compound	space group	system	functional	remark	result	experimental value
LiSmMnO4	I4mm	-	r2SCAN	-	volume 11.2 A^3/atom	-
fluorite-type CuAl₂	-	element: Al	r2SCAN, harmonic	-	one-dimensional root-mean-square displacement of aluminum at 298 K from r2SCAN 0.081 Å	-
Mo₂P₃	P6₃/mmc, No. 194	-	r2SCAN	-	volume 15.8 A^3/atom	-
BaP₂TeO₈	C2/m, No. 12	-	HSE06	-	theoretical minimum direct band gap 4.28 eV	-
KZn₂Bi₂	I4/mmm, No. 139	-	r2SCAN+rVV10	-	theoretical bandgap 0.00 eV	-
LiTl₂GaF₆	R3̄m, No. 166	-	r2SCAN	-	total magnetic moment per atom 0.00 μ_B/atom	-
Rb₂LiAlF₆	R3̄m, No. 166	-	r2SCAN	-	volume 13.5 A^3/atom	-
Lu₄Nb₃O₁₂(AsO₄)	P4̄, No. 81	-	r2SCAN+rVV10	-	volume 11.6 A^3/atom	-
NaLiSb2O6	R3	-	r2SCAN	-	volume 11.0 A^3/atom	-
2H-MoSe₂	-	-	r2SCAN	-	optical permittivity ε_opt 12.90	electronic permittivity 17.1 (2H, in the basal plane, infrared reflectivity)
Ga₂Si₂O₇	C2/m, No. 12	-	r2SCAN	-	formation energy from the elements -2.54 eV atom⁻¹	-
CdSb₇As	Cm, No. 8	wavelength: 633, thickness: 10	r2SCAN+rVV10, from the optical spectrum	-	Drude plasma frequency 1.65 eV	-
BiCl₃	R32, No. 155	-	r2SCAN with spin-orbit coupling	-	fraction of the CBM spin texture along a single axis (r2SCAN) 100 %; r2SCAN VBM valley splitting 0.000 meV	-
Yb₂InN	Cmcm, No. 63	-	r2SCAN	the magnetic order is undecided	total magnetic moment per atom 0.14 μ_B/atom	-
B₂O₃	P4₁2₁2, No. 92	-	r2SCAN+rVV10	-	volume 10.4 A^3/atom	B2O3 (P3121): volume 9.05 Å³/atom (diffraction)
Nb₃As₂Se₅	Fmmm, No. 69	-	a learned potential, on a structure that the potential relaxed and DFT didn't	-	MLIP-relaxed volume (no DFT relaxation) 18.66 A^3/atom; energy of formation ΔEf from a machine-learned interatomic potential at the geometry optimized with that potential rather than DFT -0.785 eV atom⁻¹; MLP-predicted formation energy with respect to competing phases for a structure relaxed by the MLP only, without DFT 43 meV/atom	-
LaPSeS₃	Pnnm, No. 58	-	r2SCAN+rVV10	-	formation energy from the elements -1.24 eV atom⁻¹	-
LiSi₈	R3m, No. 160	-	r2SCAN	-	D_calc 2.32 g/cm^3; atomisation energy per atom 4.25 eV atom⁻¹; total DOS at the Fermi energy 0.267 per eV per atom	-
NaNbO₂	P6₃/mmc, No. 194	-	r2SCAN+rVV10	-	theoretical EP at the smallest direct gap 2.63 eV	-
Sr₂PbO₃	C2, No. 5	-	HSE06	-	theoretical bandgap 3.41 eV	-
CaPt₂Si₂	I4/mmm, No. 139	-	r2SCAN	-	hyperbolic window width ΔE 0.00 eV; lightness in CIE L*a*b* colour space 80; minimum plasma energy over polarizations 4.92 eV	-
CaMg₄PbGe₂	P4/mmm, No. 123	-	r2SCAN	-	ω_max(Γ) without LO-TO splitting 278 cm-1; frequency of the lowest-lying optical mode 45 cm-1; frequency of Ca vibrating in phase with its periodic images 97 cm-1	-
Rb₂CdBr₄	I4/mmm, No. 139	-	r2SCAN+rVV10	-	volume 35.8 A^3/atom	-
Y₂CuSi₃	Imm2, No. 44	-	PBEsol	-	D_calc 4.96 g/cm^3; total DOS at the Fermi energy 0.36 per eV per atom	-
CrB-type CaSi	-	-	PBEsol	-	Allen–Dynes logarithmic average frequency 23.7 meV; λ⟨ω²⟩ 184 meV²	-
Cr3Si-type Nb₃Pt	-	-	isotropic Eliashberg theory in PBEsol	-	Tc (isotropic Migdal–Eliashberg) 17.4 K	superconducting temperature 10.9 K (argon arc-melted)
CuAuH₂Se₂	P2/c, No. 13	-	r2SCAN+D4	-	D_calc 6.33 g/cm^3; ΔE vs. competing phases 118 meV/atom	-
NaAlI₄	I4̄, No. 82	-	r2SCAN, of the electrons alone, at long wavelengths	-	double refraction 0.014; refractive index n 1.760	-
defect chalcopyrite HgGa₂S₄	-	-	a calculation of effective masses (r2SCAN on HSE06's structure, without spin-orbit coupling)	-	mh* along the lightest direction 1.15 m₀; mh* along the heaviest direction 1.38 m₀; splitting between the top two valence bands at the VBM 0.00 eV; smallest vertical gap to the next band up among states near the conduction band edge 1.89 eV; closest approach in energy of the top valence band to the next lower band around the VBM 0.00 eV; average effective mass of the heavier carrier (r2SCAN) 1.30 m₀	-
Ba₃Mg₂Au₂Te₂	R3̄m, No. 166	-	r2SCAN+rVV10	-	formation energy from the elements -1.18 eV atom⁻¹	-
LiYSe₂	R3m, No. 160	-	DD-r2SCANH with spin-orbit coupling	-	theoretical bandgap 1.68 eV	-
Hg₂ZnCl₄	Pnma, No. 62	-	HSE06	-	theoretical minimum direct band gap 3.28 eV	-